Computed values

CoPdFe2Mn2 (P2/m, monoclinic) by MACE-MPA-0 (machine-learned potential) -> incompressibility 90 GPa
SnMgPAs (I2_12_12_1, orthorhombic) by DFT (PBEsol) -> incompressibility 55 GPa
LaYMo2B2N2 (P4mm) by PET-OMat-S (machine-learned potential) -> incompressibility 170 GPa
ScTiSnN (P63mc) by DFT (PBEsol) -> incompressibility 136 GPa
SrSb2SnO6 (R3) by MACE-MPA-0 (machine-learned potential) -> incompressibility 35 GPa
ordered LaIn0.5Ga0.5 (P4/mmm, tetragonal) by DFT (PBEsol) -> incompressibility 56 GPa
Al3CoRh2 (P-3m1, trigonal) by DFT (PBEsol) -> incompressibility 205 GPa
GaRhSr (P4/nmm, tetragonal) by HSE06 hybrid DFT -> incompressibility 37 GPa
MoSc2C2 (C2/c, monoclinic) by MACE-MPA-0 (machine-learned potential) -> incompressibility 147 GPa
Pt2NbZn (P4/mmm, tetragonal) by HSE06 hybrid DFT -> incompressibility 213 GPa
Bi3Zn4Cs (P4/mmm, tetragonal) by HSE06 hybrid DFT -> incompressibility 23 GPa
MgWO4 (Cmcm) by r2SCAN meta-GGA -> incompressibility 66 GPa; vs measured: MgWO4 (wolframite, P2/c): bulk modulus = 160 GPa (powder, high-pressure x-ray diffraction)
In4BAs4Sb (R3m, rhombohedral) by PET-OMat-S (machine-learned potential) -> incompressibility 49 GPa
PtMo (P4/mmm, tetragonal) by PET-OMAD-S (machine-learned potential) -> incompressibility 284 GPa
Mo3Nb2HfN6 (P312, trigonal) by MACE-MPA-0 (machine-learned potential) -> incompressibility 344 GPa
yttrium platinum antimonide (F-43m, cubic) by r2SCAN meta-GGA -> incompressibility 108 GPa